Calculated properties

Cd2S2SeZn in P3m1 | PBE | elastic stiffness coefficient c33 98.71 GPa | elastic stiffness coefficient c44 15.85 GPa | ν (Hill average) 0.343 | aggregate compressional wave velocity V_P 4.048 km s⁻¹ | v_t (polycrystal) 1.978 km s⁻¹ | Debye temperature derived from elastic moduli 225.6 K
C2PbSi in P3m1 | r²SCAN | elastic stiffness coefficient c33 356.8 GPa | elastic stiffness coefficient c44 77.60 GPa | ν (Hill average) 0.225 | aggregate compressional wave velocity V_P 6.013 km s⁻¹ | v_t (polycrystal) 3.581 km s⁻¹ | Debye temperature derived from elastic moduli 488.3 K
HgMg2STe2 in P3m1 | PBEsol | elastic stiffness coefficient c33 68.28 GPa | elastic stiffness coefficient c44 10.25 GPa | ν (Hill average) 0.357 | aggregate compressional wave velocity V_P 3.466 km s⁻¹ | v_t (polycrystal) 1.636 km s⁻¹ | Debye temperature derived from elastic moduli 176.3 K
PbZrO2Se in P4/mmm, on the lattice of BaZrO2Se | PBEsol | elastic stiffness coefficient c33 180.1 GPa | elastic stiffness coefficient c44 23.61 GPa | ν (Hill average) 0.276 | aggregate compressional wave velocity V_P 4.736 km s⁻¹ | v_t (polycrystal) 2.636 km s⁻¹ | Debye temperature derived from elastic moduli 325.9 K
Ga2AlAs3 in I-4m2 | PBEsol | elastic stiffness coefficient c33 108.1 GPa | elastic stiffness coefficient c44 53.32 GPa | ν (Hill average) 0.252 | estimated Vickers hardness (empirical correlation) 6.315 GPa | aggregate compressional wave velocity V_P 5.150 km s⁻¹ | v_t (polycrystal) 2.967 km s⁻¹
NbN in I41md | PBE | elastic stiffness coefficient c33 610.6 GPa | elastic stiffness coefficient c44 211.2 GPa | ν (Hill average) 0.203 | aggregate compressional wave velocity V_P 8.771 km s⁻¹ | v_t (polycrystal) 5.357 km s⁻¹ | Debye temperature derived from elastic moduli 793.4 K [lab value: NbN (hexagonal epsilon-NbN, P63/mmc): Poisson's ratio 0.272 (ceramic, 300 K, ultrasonic interferometry), longitudinal speed of sound 8.77 km/s (ceramic, 300 K, ultrasonic interferometry), transverse speed of sound 4.91 km/s (ceramic, 300 K, ultrasonic interferometry), Debye temperature 738 K (ceramic, 300 K, from elastic constants, ultrasonic interferometry)]
Al3NP2 in I-4m2 | PBE | elastic stiffness coefficient c33 130.9 GPa | elastic stiffness coefficient c44 69.28 GPa | ν (Hill average) 0.270 | estimated Vickers hardness (empirical correlation) 8.507 GPa | aggregate compressional wave velocity V_P 8.315 km s⁻¹ | v_t (polycrystal) 4.665 km s⁻¹
Ge7Pb in P3m1 | GFN1-xTB (tight binding) | elastic stiffness coefficient c33 109.3 GPa | elastic stiffness coefficient c44 21.36 GPa